Computed values

At the r²SCAN+U level, Bi2MnScO6 in C2/c (remark: the magnetic order is undecided) shows a site magnetic moment (max.) of 3.34 Bohr magnetons, a saturation magnetization of 0.00 T and an energy of the lowest non-ferromagnetic order relative to the ferromagnetic state of 0.0 meV per magnetic atom.

According to DFT (r2SCAN), HfCrB4 in P6/mmm has a site magnetic moment (max.) of 2.14 Bohr magnetons, a saturation magnetization of 0.46 T, a magnitude of the spin polarisation P at the Fermi energy of 57 % and an energy of the lowest non-ferromagnetic order relative to the ferromagnetic state of 33 meV per magnetic atom.

According to DFT (r2SCAN), pyrochlore cerium zirconate (remark: the magnetic order is undecided) has a site magnetic moment (max.) of 0.93 Bohr magnetons, a saturation magnetization of 0.15 T and an energy of the lowest non-ferromagnetic order relative to the ferromagnetic state of 0.0 meV per magnetic atom.

According to r²SCAN+U, V2SiO5 in Fddd has a site magnetic moment (max.) of 1.48 Bohr magnetons, a saturation magnetization of 0.00 T and an energy of the lowest non-ferromagnetic order relative to the ferromagnetic state of -101 meV per magnetic atom.

At the r²SCAN+rVV10 level, Zr4AsTe5 in P3m1 (remark: the magnetic order is undecided) shows a site magnetic moment (max.) of 0.35 Bohr magnetons, a saturation magnetization of 0.00 T, a magnitude of the spin polarisation P at the Fermi energy of 0.00 % and an energy of the lowest non-ferromagnetic order relative to the ferromagnetic state of 0.0 meV per magnetic atom.

At the DFT (r2SCAN) level, V3MoO6 in R3 shows a site magnetic moment (max.) of 1.49 Bohr magnetons and a saturation magnetization of 0.00 T.

According to DFT (r2SCAN), Tc2Co in Cmcm has a site magnetic moment (max.) of 1.48 Bohr magnetons, a saturation magnetization of 0.00 T, a magnitude of the spin polarisation P at the Fermi energy of 0.00 % and an energy of the lowest non-ferromagnetic order relative to the ferromagnetic state of -9 meV per magnetic atom.

At the DFT (r2SCAN) level, Hf4N3 in R3m shows a site magnetic moment (max.) of 0.10 Bohr magnetons, a saturation magnetization of 0.09 T and a magnitude of the spin polarisation P at the Fermi energy of 69 %.

At the r²SCAN+rVV10 level, Ca4S3 in I-43d shows a site magnetic moment (max.) of 0.18 Bohr magnetons, a saturation magnetization of 0.15 T, a magnitude of the spin polarisation P at the Fermi energy of 100 % and an energy of the lowest non-ferromagnetic order relative to the ferromagnetic state of 32 meV per magnetic atom.

Measurements on KMnF4 (P21/c) find an ordered moment of 3.06 μB (for Mn, low temperature, neutron diffraction). According to hybrid DFT (HSE06), potassium tetrafluoromanganate(III) (KMnF4) in P4/mmm has a site magnetic moment (max.) of 3.25 Bohr magnetons, a saturation magnetization of 0.00 T and an energy of the lowest non-ferromagnetic order relative to the ferromagnetic state of -15 meV per magnetic atom.

At the r²SCAN+U level, Ho3VO6 in R-3 (remark: 4f moments left out; the magnetic order is undecided) shows a site magnetic moment (max.) of 1.59 Bohr magnetons, a saturation magnetization of 0.00 T and an energy of the lowest non-ferromagnetic order relative to the ferromagnetic state of 0.0 meV per magnetic atom.

At the DFT (r2SCAN) level, NbFeB in P-62m shows a site magnetic moment (max.) of 1.82 Bohr magnetons, a saturation magnetization of 0.13 T, a magnitude of the spin polarisation P at the Fermi energy of 28 % and an energy of the lowest non-ferromagnetic order relative to the ferromagnetic state of -129 meV per magnetic atom.

According to r²SCAN+U, Mg3Mn2O7 in Cmc21 has a site magnetic moment (max.) of 2.60 Bohr magnetons, a saturation magnetization of 0.62 T and an energy of the lowest non-ferromagnetic order relative to the ferromagnetic state of 2 meV per magnetic atom.

According to DFT (r2SCAN), EuGd2Te4 in Pnma (remark: the magnetic order is undecided) has a site magnetic moment (max.) of 7.02 Bohr magnetons, a saturation magnetization of 0.00 T and an energy of the lowest non-ferromagnetic order relative to the ferromagnetic state of -1 meV per magnetic atom.

According to r²SCAN+rVV10, Ba7Tl3O2 in Cmmm has a site magnetic moment (max.) of 0.14 Bohr magnetons, a saturation magnetization of 0.02 T and a magnitude of the spin polarisation P at the Fermi energy of 29 %.

At the DFT (r2SCAN) level, Ba2GdNbO6 in I4/m (remark: the magnetic order is undecided) shows a site magnetic moment (max.) of 6.84 Bohr magnetons, a saturation magnetization of 0.53 T and an energy of the lowest non-ferromagnetic order relative to the ferromagnetic state of 0.0 meV per magnetic atom.

At the r²SCAN+U level, MnTiO4 in P21/c shows a site magnetic moment (max.) of 2.55 Bohr magnetons, a saturation magnetization of 0.00 T and an energy of the lowest non-ferromagnetic order relative to the ferromagnetic state of -4 meV per magnetic atom.

According to DFT (r2SCAN), Y3IrGa3 in Cmcm (remark: the magnetic order is undecided) has a site magnetic moment (max.) of 0.06 Bohr magnetons, a saturation magnetization of 0.03 T, a magnitude of the spin polarisation P at the Fermi energy of 28 % and an energy of the lowest non-ferromagnetic order relative to the ferromagnetic state of 1 meV per magnetic atom.

At the DFT (r2SCAN) level, cobalt niobate (CoNb2O6) in P4_2/mnm shows a site magnetic moment (max.) of 2.56 Bohr magnetons, a saturation magnetization of 0.00 T and an energy of the lowest non-ferromagnetic order relative to the ferromagnetic state of -5 meV per magnetic atom.

According to HSE06+D3, CeB2O4Cl in P-1 has a site magnetic moment (max.) of 0.94 Bohr magnetons, a saturation magnetization of 0.11 T and an energy of the lowest non-ferromagnetic order relative to the ferromagnetic state of 0.0 meV per magnetic atom.

According to r²SCAN+rVV10, La3SiSb in Pnma (remark: the magnetic order is undecided) has a site magnetic moment (max.) of 0.17 Bohr magnetons, a saturation magnetization of 0.07 T and a magnitude of the spin polarisation P at the Fermi energy of 9 %.

When CuMnO2 (C2/m) is measured, the ordered moment is 3.03 μB (for Mn, roughly, at 4 K, by neutron diffraction, on a powder). According to DFT (r2SCAN), crednerite CuMnO2 has a site magnetic moment (max.) of 3.26 Bohr magnetons, a saturation magnetization of 0.00 T and an energy of the lowest non-ferromagnetic order relative to the ferromagnetic state of -49 meV per magnetic atom.

In the lab, ErMn2Si2 (I4/mmm) shows an ordered moment of 8.9 μB (for Er). At the DFT (r2SCAN) level, ErMn2Si2 in I4/mmm (remark: 4f moments left out) shows a site magnetic moment (max.) of 2.35 Bohr magnetons, a saturation magnetization of 0.00 T, a magnitude of the spin polarisation P at the Fermi energy of 0.00 % and an energy of the lowest non-ferromagnetic order relative to the ferromagnetic state of -31 meV per magnetic atom.

At the r²SCAN+U level, Sr2MnTiO5 in Ima2 shows a site magnetic moment (max.) of 3.93 Bohr magnetons, a saturation magnetization of 0.00 T and an energy of the lowest non-ferromagnetic order relative to the ferromagnetic state of -40 meV per magnetic atom.